DFT results

Q: What does DFT (PBE) give for the (100) Ag3Sb surface (space group Pmmn) (film 4.9 angstroms in thickness)?
A: The work function is 4.31 eV.

Task: estimate the DFT (PBEsol) result for a (110) film of rhodium (Rh) (thickness ~8 Å, Fe replacing the outermost Rh atoms).
Answer: work function 4.19 eV

Task: estimate the DFT (PBEsol) result for the (100) surface of SrCa5 (space group C2/m) (9.7 Å film).
Answer: work function 1.56 eV

Q: What does DFT (PBE) give for the (110) surface of rock-salt HfC (space group Fm-3m) (8.1 Å film)?
A: The work function is 3.78 eV.
In experiments on HfC (Fm-3m), the work function is 3.4 eV.

Q: What does WC give for a sheet of TaPt3S8?
A: The work function is 5.21 eV.

Task: estimate the DFT (PBE) result for a sheet of tantalum diselenide (TaSe2) (space group C2/m) (layer count 2).
Answer: work function 5.00 eV
Experiment gives TaSe2 (P63/mmc) a work function of 5.5 eV (film, 4 layers, in-situ ultraviolet photoemission).

Task: estimate the DFT (PBE) result for a sheet of TaVS5 (space group Pmm2) (1L nanosheet) (remark: doubtful).
Answer: work function 5.78 eV

Task: estimate the DFT (PBEsol) result for the (110) Li2PdGa surface (space group F-43m) (film 8.5 angstroms in thickness).
Answer: work function 3.93 eV

Task: estimate the DFT (PBEsol) result for the (010) AgCu4Al5 surface (space group Cm) (film 4.1 angstroms in thickness).
Answer: work function 4.59 eV

Task: estimate the DFT (PBE) result for a sheet of TiSSe.
Answer: work function 5.47 eV

Task: estimate the DFT (PBE) result for the (110) Fe2CoPd surface (space group P4/mmm) (film 5.8 angstroms in thickness).
Answer: work function 4.71 eV

Q: What does DFT (PBE) give for the (10-10) surface of NiAs-type CrTe (space group P63/mmc) (14.3 Å film)?
A: The work function is 4.50 eV.